First-principles data

Task: estimate the PET-OMat-S+D3(BJ) (machine-learned potential) result for NaLi$_2$InP$_2$ (space group P$\bar{3}$m1).
Answer: lowest q = 0 optical phonon frequency ν$_{opt}$ (minus sign if imaginary) -102.6 cm-1

Task: estimate the PET-OMAD-S (machine-learned potential) result for CsCl-type AlIr.
Answer: bulk modulus 227 GPa

Q: What does HSE06 hybrid DFT give for ScNbO4 (space group C2/m)?
A: The lowest q = 0 optical phonon frequency ν$_{opt}$ (minus sign if imaginary) is 85.16 cm-1.

Task: estimate the DFT (PBEsol) result for Na$_3$InP$_2$ (space group Ibam) (ε$_{biax}$ = -3% in the (001) plane, all other strains zero) (remark: doubtful).
Answer: mean high-frequency relative permittivity 7.960 and n$_{avg}$ (long-wavelength limit, mean over directions) 2.821

Q: What does DFT (PBEsol) give for Cs$_2$ThIBr$_5$ (space group Cm)?
A: The Γ-point frequency of the computational cell's topmost phonon branch is 184.1 cm-1 and the mixing energy relative to Cs$_2$ThI$_6$ and Cs$_2$ThBr$_6$ in the P$\bar{3}$m1 structure is 3.430 meV per atom.

Q: What does r²SCAN+D3(BJ)-ATM give for Zn$_2$Al$_3$InO$_8$ (space group R$\bar{3}$m)?
A: The ΔH$_f$ is -2.59 eV/atom.

Q: What does HSE06 hybrid DFT give for Ba$_4$Zn$_5$Bi (space group C2/m)?
A: The ΔH$_f$ is -0.29 eV/atom.

Q: What does DFT (PBEsol) give for InZr$_6$Al (space group P4/mmm)?
A: The room-temperature resistivity is 36.3 μΩ-cm.

Q: What does HSE06 hybrid DFT give for Pt$_2$SSe (space group P$\bar{4}$m2) (under uniaxial strain of -1% in the [110] direction)?
A: The mean lateral strain ε$_{lat}$ is 0.419 %.

Task: estimate the EV93 result for BaSrZrS$_4$ (space group P2$_1$/m).
Answer: theoretical direct band gap 2.806 eV

Task: estimate the HSE06 hybrid DFT result for RbTlS$_2$ (space group P$\bar{6}$m2).
Answer: theoretical direct band gap 2.501 eV

Task: estimate the r²SCAN+D3(BJ) result for lanthanum lutetium oxide (LaLuO$_3$) (space group P$\bar{6}$m2).
Answer: theoretical band gap 2.24 eV
When LaLuO3 (perovskite, Pnma) is measured, the optical gap is 5.6 eV.

Task: estimate the r2SCAN meta-GGA result for HfPtS$_3$Se (space group Cm) (remark: doubtful).
Answer: hole conductivity effective mass (directional harmonic mean) 0.472 m₀

Task: estimate the PET-OMat-S (machine-learned potential) result for spinel nickel germanate.
Answer: volume 10.3 A^3/atom

Task: estimate the r²SCAN+rVV10+SOC result for SnCd$_4$Se$_5$ (space group I$\bar{4}$).
Answer: volume 30.0 A^3/atom

Q: What does DFT (PBEsol) give for RbKSb2F8 (space group C2)?
A: The ΔH$_f$ is -2.53 eV/atom.

Q: What does PET-OMat-S (machine-learned potential) give for Ga$_4$NPSbAs (space group I$\bar{4}$)?
A: The ΔH$_f$ is -0.22 eV/atom.

Task: estimate the HSE06 hybrid DFT result for CaMnF$_6$ (space group R$\bar{3}$) (under uniaxial strain of -4.5% in the [0001] direction).
Answer: theoretical band gap 5.64 eV

Q: What does HSE06 hybrid DFT give for NaC$_2$N$_2$Br (space group C2/m)?
A: The volume is 19.4 A^3/atom.

Task: estimate the DFT (PBEsol) result for Sr2Ag2AsPO8 (space group Amm2) (+1% uniaxial strain along [010]).
Answer: strain energy per atom 0.436 meV per atom and σ (uniaxial, tension positive) 0.973 GPa

Task: estimate the r2SCAN meta-GGA result for Sr$_5$CaAg$_4$Hg$_2$ (space group C2/m) (at the lattice parameters of Sr$_5$CaAg$_4$Zn$_2$).
Answer: average nearest-neighbor distance 3.279 Å and average distance from the Hg site to its 8 nearest neighbors 3.348 Å

Q: What does MACE-MPA-0 (machine-learned potential) give for MnCo4 (space group I4/m)?
A: The elastic tensor component C$_{44}$ is 129.0 GPa, the Γ-point frequency of the computational cell's topmost phonon branch is 201.0 cm-1, the Voigt-Reuss-Hill Poisson ratio ν$_{VRH}$ is 0.256, the v$_L$ (polycrystal) is 5.407 km/s, the transverse elastic wave velocity in the polycrystal is 3.099 km/s and the elastic-constant Debye temperature T$_D$ is 458.2 K.

Q: What does r2SCAN meta-GGA give for BaYBS$_4$ (space group C2/m)?
A: The hole conductivity effective mass (directional harmonic mean) is 0.855 m₀.

Q: What does HSE06 hybrid DFT give for Mn$_2$CoSn (space group F$\bar{4}$3m) (biaxially strained by -2% in the (111) plane) (remark: doubtful: the run may have ended in a false, metastable or unconverged electronic or spin state)?
A: The magnetic moment is 2.26 Bohr magnetons per atom.
In experiments on unstrained Mn2CoSn (F-43m), the saturation moment per atom is 0.745 μB (polycrystal, 5 K, SQUID).

Task: estimate the DFT (PBEsol) result for Ta$_4$SnC$_2$P (space group P$\bar{6}$m2).
Answer: DOS near E$_F$ (about ±0.2 eV) 0.389 states/eV per atom, Voigt–Reuss–Hill shear modulus 104.6 GPa, polycrystalline Young's modulus (Hill) 269.6 GPa, elastic tensor component C$_{11}$ 329.6 GPa, elastic tensor component C$_{12}$ 114.8 GPa and elastic tensor component C$_{13}$ 176.7 GPa

Task: estimate the HSEsol result for Pd$_6$CuAu$_2$Zn$_3$ (space group Cmmm) (at a pressure of 20 GPa).
Answer: DOS near E$_F$ (about ±0.4 eV) 0.181 states/eV per atom

Q: What does TPSS give for W3Ti (space group Ama2) (remark: doubtful)?
A: The DOS near E$_F$ (about ±0.2 eV) is 0.905 states/eV per atom.

Task: estimate the DFT (PBEsol) result for Mg$_2$ZnO$_3$ (space group Cmcm).
Answer: ΔH$_f$ -2.35 eV/atom

Task: estimate the DFT (PBEsol) result for KRbSrCd$_2$S$_4$ (space group Cm).
Answer: mean high-frequency relative permittivity 4.581 and n$_{avg}$ (long-wavelength limit, mean over directions) 2.140

Task: estimate the TM result for MgPdAu$_6$ (space group I4/mmm).
Answer: volume 16.7 A^3/atom

Q: What does DFT (PBEsol) give for Mg3Rh2CuIn3 (space group P-62m)?
A: The room-temperature resistivity is 18.1 μΩ-cm.

Task: estimate the HSE06 hybrid DFT result for Rb$_2$As$_2$Cl$_3$F$_5$ (space group P1).
Answer: theoretical band gap 5.53 eV